BaSr2Zn in P4mm was studied in HSE06 hybrid DFT, where its DOS within ~0.2 eV of EF equals 0.898 states/eV per atom.
Within r2SCAN meta-GGA, Nb2Mn3Al in P6_3/mmc is found to have an elastic stiffness c13 of 70.26 GPa, an elastic stiffness c33 of 289.8 GPa, an elastic stiffness c44 of 49.61 GPa, a maximum site-projected spin moment of 2.278 Bohr magnetons, a Poisson's ratio (Voigt–Reuss–Hill average) of 0.230 and a polycrystalline P-wave velocity of 5.356 km/s.
CsClF2 in C2/m was studied in r2SCAN meta-GGA, where its E_form equals -1.8 eV atom⁻¹.
Within r²SCAN+SOC, the (1 1 0) surface of MgZrPdAg in F-43m (13.9 Å thick) is found to have a work function of 3.8 eV.
Within DFT-LDA, the neutral Au vacancy (VAu) (next to 1 Co, 1 Cu and 6 Sn) in CoAu2Cu3Sn6 in P3m1 (vs. pure elements, 36 atoms/cell) (remark: doubtful: it includes the strain energy of another functional's geometry) is found to have a defect formation energy of 1.5 eV.
The (1 0 0) surface of Sr2Ca2SbBiO in I4mm (9.5 Å thick) was studied in HSE06 hybrid DFT, where its calculated Eg^dir equals 0.427 eV.
Within r2SCAN meta-GGA, the (0 1 0) surface of NbWPd2Si2 in P2_1/m (7.4 Å thick) is found to have a work function of 4.5 eV.
Within WC, the (0001) surface of Pt7Pd2 in P-31m (13.5 Å thick) is found to have a DOS within ~0.2 eV of EF of 2.098 states/eV per atom.
A (10-10) film of BaCu2Al (film thickness ~7 Å, plane indexed on the ordered lattice, Co replacing the outermost Cu atoms) was studied in HSE12s (remark: doubtful: the run may have ended in a false, metastable or unconverged electronic or spin state), where its DOS within ~0.2 eV of EF equals 0.579 states/eV per atom.
Within DFT (PBEsol), the (1 1 0) surface of WRhPt in I4mm (5.8 Å thick) is found to have a DOS within ~0.2 eV of EF of 0.987 states/eV per atom.
The neutral Fr vacancy (VFr) (site 2 of 2) in Fr3TeSe in P3 (30-atom supercell) was studied in r2SCAN meta-GGA, where its average nearest-neighbor outward relaxation at the defect site equals -0.045 angstrom and its maximum host-atom displacement equals 0.273 angstrom.
The (1 0 0) surface of Mg2Rh2Al in P4/mbm (9.4 Å thick) was studied in rMS-RPBEl, where its DOS within ~0.2 eV of EF equals 0.437 states/eV per atom.
A sheet of WSSe in Pm (4 layers thick) was studied in HISS, where its calculated Eg^dir equals 2.019 eV and its reciprocal of the direction-averaged inverse hole effective mass equals 0.723 mₑ. Experiment gives WSSe (alloy, P63/mmc) an optical gap of 1.77 eV (1 layer, micro-photoluminescence peak).
Within HSE06 hybrid DFT, the (11-20) surface of KZnP in P63/mmc (6.1 Å film) is found to have an E_vac − E_VBM of 4.3 eV.
The (10-10) surface of Hf4CN3 in P-3m1 (13.6 Å film) was studied in rev-vdW-DF2, where its DOS within ~0.2 eV of EF equals 0.300 states/eV per atom.
A Ni atom occupying a Co lattice site (NiCo) (site 2 of 2) in ordered Hf1.5Zr1.5Co2Si3 in Amm2 (1 in every 12 substituted) was studied in HSE06 hybrid DFT, where its substitution energy E_sub equals -0.8 eV.